According to r²SCAN, rhombohedral Co3V3O8 (space group #166) has a calculated density of 5.24 g/cm³, a formation energy ΔEcp relative to the most competing phases of 5 meV per atom, a cohesive energy (E_coh) of 5.68 eV atom⁻¹ and a Fermi-level density of states of 0.26 per eV per atom.
At the PBE level, monoclinic TlHg4F5 (space group #8) shows an E_form of -1.3 eV atom⁻¹.
According to LDA, monoclinic Be4ReN5 (space group #9) (compare: mixture) has a volume in the local-density approximation of 8.24 Å³/atom and an E_f (LDA) of -0.912 eV atom⁻¹.
At the r2SCAN+U+rVV10 level, tetragonal K2NiCl5 (space group #123) shows a net spin moment of 0.0 μB/atom.
According to r²SCAN, tetragonal K2Li4Te3 (space group #139) has a calculated density of 3.26 g/cm³ and a cohesive energy (E_coh) of 2.88 eV atom⁻¹.
At the r²SCAN level, rhombohedral Ti2NiBe3 (space group #166) shows an E_form of -0.3 eV atom⁻¹.
At the r2SCAN+rVV10 level, RbAuS2 (space group P4/mbm) shows an E_form of -0.7 eV atom⁻¹.
According to HSE06, rhombohedral CrTaV2O6 (space group #146) has a calculated Eg (direct) of 2.00 eV and a calculated density of 6.75 g/cm³.
According to HSE06, monoclinic LuO(IO3) (space group #4) has a net spin moment of 0.0 μB/atom.
At the PBE level, Ca2AuSb (space group Fm-3m) shows a net spin moment of 0.0 μB/atom.
According to anisotropic Eliashberg theory in PBEsol, ThRhGe (space group I41md) has a superconducting critical temperature Tc (anisotropic Migdal–Eliashberg) of 8.6 K.
At the r2SCAN+rVV10 level, cubic Cs2WO4 (space group #227) shows a B0 of 39 GPa.
According to r²SCAN, trigonal LiMnSe2 (space group #164) has a mean atomic volume of 19 Å³/atom.
Measurements on Co2HfGa (Fm-3m) find a saturation moment per atom of 0.15 μB. According to r²SCAN, cubic Co2HfGa (space group #225) has a net spin moment of 0.0 μB/atom.
According to r²SCAN, monoclinic Li5Au4O8F (space group #12) has a calculated density of 8.08 g/cm³ and a cohesive energy (E_coh) of 3.69 eV atom⁻¹.
According to r²SCAN, hexagonal SrHgPb (space group #194) has an E_form of -0.5 eV atom⁻¹.
According to HSE06, Rb5CuO2S (space group P4/mmm) has a calculated Eg (direct) of 2.38 eV.
At the r2SCAN with spin-orbit coupling in second variation level, layered LiFeO2 (space group #166) shows a r2SCAN orbital moment on the atom with the largest magnetic moment of 0.012 Bohr magnetons.
At the PBE level, orthorhombic AuGaBi (space group #64) shows a calculated density of 10.85 g/cm³, a formation energy ΔEcp relative to the most competing phases of 46 meV per atom, a cohesive energy (E_coh) of 2.84 eV atom⁻¹ and a Fermi-level density of states of 0.45 per eV per atom.
At the r2SCAN+rVV10 level, monoclinic Bi2O2S (space group #12) shows a mean atomic volume of 18 Å³/atom.
According to r2SCAN+rVV10, cubic NaThPo2 (space group #225) has a net spin moment of 0.2 μB/atom.
At the r²SCAN level, tetragonal CoNi4Zn2Al3 (space group #123) shows an E_form of -0.5 eV atom⁻¹.
At the r²SCAN level, triclinic Sr2NbMoO6 (space group #2) shows a calculated density of 5.89 g/cm³, a formation energy ΔEcp relative to the most competing phases of 2 meV per atom and a cohesive energy (E_coh) of 6.19 eV atom⁻¹.
According to r2SCAN+rVV10, monoclinic BiSbIBr (space group #12) has a net spin moment of 0.0 μB/atom.
In experiments on Rb2CrCl4 (I4/mmm), the volume is 29.78 Å³/atom (diffraction). At the r2SCAN+U level, tetragonal Rb2CrCl4 (space group #139) shows a mean atomic volume of 29 Å³/atom.
At the r²SCAN level, monoclinic RhBiSb (space group #14) shows a mean atomic volume of 24 Å³/atom.
In experiments on MoO3 (Pnma), the density is 4.69 g/cm³ (orthorhombic) and the cohesive energy is 2136 kJ/mol (orthorhombic, atomization energy at 0 K). At the r2SCAN+rVV10 level, alpha-MoO3 (space group Pnma) shows a calculated density of 4.83 g/cm³, a formation energy ΔEcp relative to the most competing phases of 24 meV per atom and a cohesive energy (E_coh) of 5.71 eV atom⁻¹.
At the r2SCAN+U level, monoclinic Ba3Co2O6(O2) (space group #10) shows a net spin moment of 0.0 μB/atom.
Measurements on MnO (Fm-3m) find a density of 5.45 g/cm³ (298 K). According to r2SCAN+U+rVV10, wurtzite MnO (space group #186) has a calculated density of 4.48 g/cm³ and a formation energy ΔEcp relative to the most competing phases of 28 meV per atom.
According to r²SCAN, orthorhombic Ca2Rh2As (space group #43) has a mean atomic volume of 21 Å³/atom.
According to r2SCAN+U, CrTiO3 (space group Cc) (remark: the magnetic order is undecided) has a net spin moment of 0.4 μB/atom.
According to r2SCAN+rVV10, tetragonal Na2PdCl4 (space group #123) has a calculated density of 3.03 g/cm³, a formation energy ΔEcp relative to the most competing phases of 33 meV per atom and a cohesive energy (E_coh) of 3.21 eV atom⁻¹.